According to r²SCAN+D3(BJ), HfZrSe₂Te₂ in P2/m, #10 has a unit cell dimension a of 6.579 Å, a lattice parameter b of 3.873 Å, a c of 6.691 Å, a crystal density of 6.660 g/cm^3, an average nearest-neighbor distance ⟨dNN⟩ of 2.743 Å and a conventional-cell β of 93.05 deg.
At the GGA-PBE level, ordered Sn₀.₇₅Ge₀.₂₅O₂ in C2/m, #12 (uniaxial [100] strain of -1.5%) shows a computed direct band gap of 0.668 eV.
According to GGA-PBEsol, Ag₂CuSn in Pmm2, #25 (strained +3% in shear between [001] and [100]) has an average nearest-neighbor distance ⟨dNN⟩ of 2.797 Å, a minimum first-shell coordination distance d_min of Cu of 2.771 Å and a maximum distance from Cu to its first-shell neighbors of 2.950 Å.
At the HSE06@PBE level, ordered Ga₀.₇₅Al₀.₂₅N in P3m1, #156 shows a computed direct band gap of 3.386 eV. Measurements on Ga0.75Al0.25N (alloy, P63mc) find a band gap of 3.95 eV (film, 106 nm, 300 K, spectroscopic ellipsometry).
At the GGA-PBE level, Y₂GeO₅ (yttrium oxyorthogermanate) in C2/c, #15 shows a CBM effective mass of 0.47 m_0.
At the GW (G0W0 from PBE) level, Li2PbWO6 in P4/m shows a computed bandgap of 0.6 eV.
At the LDA level, ordered WGe₀.₅Si₁.₅ in I4₁md, #109 (+2% uniaxial deformation along [001], cell otherwise fixed) shows an electronic density of states near the Fermi level (within about 0.4 eV) of 0.182 states/eV per atom, an energy relative to the unstrained structure of 8.238 meV/atom and a uniaxial stress (tension positive) of 9.462 GPa.
According to GGA-PBEsol, PtAgCuAl in Pmmm (+3.6% uniaxial strain along [001], other dimensions held) has an electronic density of states near the Fermi level (within about 0.2 eV) of 0.379 states/eV per atom.
According to vdW-DF-C09, ordered CdS₀.₂₅Se₀.₇₅ in P4/mmm, #123 (remark: doubtful) has an electronic density of states near the Fermi level (within about 0.2 eV) of 0.118 states/eV per atom.
At the r²SCAN level, a sheet of Sn2SSe (remark: without LO-TO splitting) shows a maximum zone-center phonon frequency (no LO-TO splitting) of 283 1/cm.
According to MACE-MPA-0 (machine-learned potential), In₃Li₅O₄ in C2/m, #12 (remark: doubtful: it relaxed to a cell whose proportions differ from the given one's by over 8%; without LO-TO splitting) has a maximum zone-center phonon frequency (no LO-TO splitting) of 651 1/cm.
At the SevenNet-0 (machine-learned potential) level, Cs₂LiSbI₆ in Fm3̄m, #225 (+1.5% (001) biaxial strain, out-of-plane dimension fixed) shows a wavenumber of the lowest-lying optical phonon at the Brillouin zone centre (negative if imaginary) of -63.24 1/cm.